Calculated properties

chalcopyrite CuAlSe₂ in I4̄2d, tetragonal, Hg-for-Al substitution, 1 in every 8 substituted
functional: TASK
computed widest DOS gap near the Fermi level EF: 1.950 eV
computed energy gap between occupied and unoccupied states: 0.000 eV
observed: undoped CuAlSe2 (I-42d): band gap = 2.65 eV

ScIn₄AlN₆ (scandium indium aluminum nitride) in P3m1, trigonal, Cd-for-In substitution (site 4 of 4), 1 in every 16 substituted
functional: LDA
remark: doubtful
computed widest DOS gap near the Fermi level EF: 0.546 eV

titanite-type CaGe₂O₅ in C2/c, monoclinic, B-for-Ge substitution (4-fold site), 1 in every 8 substituted
functional: HSE06
computed widest DOS gap near the Fermi level EF: 2.965 eV
computed energy gap between occupied and unoccupied states: 1.804 eV
net magnetic moment of the simulation cell (spin only): 1 Bohr magnetons
largest atomic spin magnetic moment: 0.699 Bohr magnetons

rock-salt BaO
functional: HSE06
computed widest DOS gap near the Fermi level EF: 3.328 eV
computed energy gap between occupied and unoccupied states: 3.328 eV
observed: band gap = 3.8 eV (cubic, 300 K)

Cd3Zn5S5Se3 in Cm
functional: LDA
computed widest DOS gap near the Fermi level EF: 0.950 eV
computed energy gap between occupied and unoccupied states: 0.950 eV

anticotunnite Li₂S, neutral missing Li atom (4-fold site), 48 atoms/cell
functional: rSCAN
computed widest DOS gap near the Fermi level EF: 4.545 eV
computed energy gap between occupied and unoccupied states: 0.000 eV

WMo₂S₃Se₃ in P3m1, trigonal, Te-for-Se substitution (site 2 of 3), 1 in every 12 substituted
functional: GFN1-xTB (tight binding)
remark: doubtful: it relaxed to a cell whose proportions differ from the given one's by over 8%
computed widest DOS gap near the Fermi level EF: 0.941 eV
computed energy gap between occupied and unoccupied states: 0.941 eV

MgHg₂Zn₂Te₅ (magnesium mercury zinc telluride) in Cm, monoclinic, neutral Zn antisite on the Hg site (site 1 of 2), 30 atoms/cell
functional: N12-SX
computed widest DOS gap near the Fermi level EF: 1.108 eV
computed energy gap between occupied and unoccupied states: 1.108 eV

In₃Ga₂P₂Sb₃ in C2, monoclinic, neutral P antisite on the Sb site (site 1 of 2), 30 atoms/cell
functional: HSE06
computed widest DOS gap near the Fermi level EF: 0.720 eV
computed energy gap between occupied and unoccupied states: 0.720 eV

Ra2CaSeO6 in Fm-3m, neutral O vacancy, 40-atom cell
functional: HSE06
computed widest DOS gap near the Fermi level EF: 2.434 eV
computed energy gap between occupied and unoccupied states: 2.434 eV

RbCl in R3m, Sr substituting for Rb (site 1 of 2), 1 in 14
functional: HSE06
computed widest DOS gap near the Fermi level EF: 5.653 eV
net magnetic moment of the simulation cell (spin only): 1 Bohr magnetons
largest atomic spin magnetic moment: 0.011 Bohr magnetons
observed: undoped RbCl (Fm-3m): band gap = 8.3 eV

chalcopyrite LiAlTe₂, Ga-for-Al substitution, 1 in every 16 substituted
functional: r2SCAN
computed widest DOS gap near the Fermi level EF: 2.494 eV
computed energy gap between occupied and unoccupied states: 2.494 eV